M'-yttrium tantalate
functional: r²SCANh
calculated lowest direct bandgap: 5.90 eV
calculated SOC-corrected band gap: 5.47 eV
theoretical density: 7.58 g cm⁻³
E_compound − E_competing phases: -68 meV per atom
experiment: band gap = 5.1 eV (powder, absorption edge and luminescence excitation); YTaO4 (C2/c): band gap = 5.0 eV (transmittance); YTaO4 (M' monoclinic, P2/c): density = 7.55 g/cm³ (lightly doped phosphor)

Ba4Rb2S5 [No. 164]
functional: HSE06
calculated lowest direct bandgap: 3.50 eV

CrLiNa2F6 [No. 14]
functional: r²SCAN+U
calculated lowest direct bandgap: 4.19 eV

Li3P2O2N3 [No. 4]
functional: HSE06
calculated lowest direct bandgap: 7.39 eV

K5RbS3 [No. 119]
functional: HSE06
calculated lowest direct bandgap: 3.32 eV

KRb3Se2 [No. 166]
functional: r2SCAN
calculated lowest direct bandgap: 1.49 eV

ZnCuBS3 [No. 9]
functional: HSEsol
calculated lowest direct bandgap: 3.10 eV

Zn3LaP3 [No. 160]
functional: HSE06
calculated lowest direct bandgap: 1.54 eV